DFT results

cubic zirconium carbide
functional: WC
density of states within about 0.4 eV of the Fermi level: 0.165 states/eV per atom

HfNbAl6 in C2/m, (010) surface, 5.8 Å film
functional: DFT-r2SCAN
density of states within about 0.2 eV of the Fermi level: 0.663 states/eV per atom

orthorhombic Ge1 Hg2 O4 in Fddd, 2D slab, 1 layer
functional: PBE+D3(BJ)
calculated band gap: 2.45 eV

orthorhombic ordered Sr<sub>1.5</sub>Ca<sub>1.5</sub>AuZn<sub>0.5</sub>Hg<sub>0.5</sub> in Amm2
functional: PBE+D3
remark: doubtful: it includes the strain energy of another functional's geometry
formation energy: -0.45 eV per atom

Ge1 In2 Te4, neutral Te-on-In antisite (Te<sub>In</sub>) in a sheet, 28-atom cell, from the pure elements
functional: DFT (LDA)
remark: doubtful: it includes the strain energy of another functional's geometry
formation energy: 0.83 eV

monoclinic hafnium trisulfide in P2<sub>1</sub>/m
functional: PBE+D3(BJ)
calculated smallest direct gap: 1.145 eV
measured: HfS3 (monoclinic ZrSe3-type, P21/m): smallest direct gap = 2.3 eV (nanostructure, UV-vis-NIR absorption)

wurtzite SiGe in P63mc, (11-20) surface, 9.9 Å film, hydrogen-capped
functional: MS2
electron affinity: 3.14 eV

rhombohedral ordered MgS<sub>0.5</sub>Se<sub>0.5</sub> in R3m, (11-20) face, 14.2 Å film
functional: HSE06@PBE
calculated band gap: 3.92 eV

InGaS3 in R3c, (11-20) surface, 6.4 Å film
functional: HSE06@PBE
ionization energy: 6.90 eV

defect chalcopyrite CdGa2S4 in I-4, Cl substituting for S, 1 in 20
functional: DFT-PBEsol
lattice constant a: 5.548 Å
lattice constant c: 10.29 Å
mean distance from the doped site to its 3 nearest neighbours: 2.555 Å
change in volume per atom: 1.990 %

trigonal Ge1 Se1 Sn2 Te2 in P3m1, (11-20) face, 6.5 Å film
functional: DFT-HSE06
ionization energy: 4.96 eV

lonsdaleite (C) in P63/mmc, (0001) surface, 8.3 Å film, hydrogen-capped
functional: r2SCAN+D3(BJ)
calculated smallest direct gap: 2.924 eV
measured: bulk C (Fd-3m): smallest direct gap = 7.3 eV (ultraviolet reflectance with Kramers-Kronig analysis)

monoclinic ordered W<sub>0.5</sub>Mo<sub>0.5</sub>S<sub>2</sub> in Cm, 2D slab, 2 layers
functional: DFT-HSE06
calculated smallest direct gap: 2.270 eV
measured: bulk W0.5Mo0.5S2 (alloy, P63/mmc): smallest direct gap = 1.92 eV (80 K, reflectance)

hexagonal C2 Si1 Ti1 in P6<sub>3</sub>mc, (11-20) face, 6.4 Å film
functional: MACE-MPA-0 (machine-learned potential)
surface energy: 1.84 J/m²

trigonal Nb1 S1 Se1 in P-3m1, 2D slab, 2 layers
functional: PBE+D3(BJ)
mean distance to the nearest neighbour: 2.505 Å
height between the outermost atoms: 9.246 Å
mean spacing of the layers: 5.930 Å

rhombohedral Nb3 O6 Sr1 in R3m, Ba substitutional on Sr (Ba<sub>Sr</sub>), 1 in 7
functional: DFT-PBEsol
lattice constant a: 12.02 Å
lattice constant c: 2.828 Å
mean distance from the doped site to its 8 nearest neighbours: 2.675 Å
change in volume per atom: 0.373 %

rock-salt HfC in Fm-3m, N substituting for C, 1 in 16
functional: DFT-PBE
remark: doubtful: it includes the strain energy of another functional's geometry
substitution energy: -2.06 eV

cubic Au3 Cu1 in Pm-3m
functional: PET-MAD-S 1.6 (machine-learned potential)
formation energy: -0.01 eV per atom
measured: Au3 Cu1 (phase not stated): formation enthalpy = -16.1 kJ/mol (298 K)

hafnium, slab model of the (10-10) surface, about 11 Å thick
functional: DFT-r2SCAN
density of states within about 0.2 eV of the Fermi level: 1.231 states/eV per atom

trigonal Al6 O1 Zr10 in P-31m, neutral Zr vacancy defect (Vac<sub>Zr</sub>) (site 2 of 3), 34-atom cell, from the pure elements
functional: DFT-r2SCAN
remark: doubtful: it includes the strain energy of another functional's geometry
formation energy: 2.74 eV

Ru5Rh2 in C2/m, Ir substituting for Rh, 1 in 10
functional: DFT-PBEsol
density of states within about 0.4 eV of the Fermi level: 1.037 states/eV per atom

monoclinic Al1 Si1 Ti1 in Pm
functional: MACE-MPA-0 (machine-learned potential)
volume: 15.0 Å³ per atom

wulfenite (PbMoO4) in I41/a, (001) surface, 6.0 Å film
functional: DFT-PBEsol
ionization energy: 7.08 eV

monoclinic zinc zirconate in C2/m
functional: DFT-PBEsol
formation energy: -2.65 eV per atom